Computed values

At the HSE level, Au2HgSiS3Te [#8] (biaxial ε_∥ = +2.25%, (001) plane) shows a cell volume per atom of 27.1 A^3/atom. At the r²SCAN level, SrMg2Sb2O8 [R-3] shows a cell volume per atom of 13.3 A^3/atom. At the HSE level, rutile titanium dioxide shows a cell volume per atom of 10.3 A^3/atom. When TiO2 (P42/mnm) is measured, the volume is 10.41 Å³/atom (diffraction). According to PET-OMat-S (machine-learned potential), NbNi [#123] has a cell volume per atom of 14.4 A^3/atom.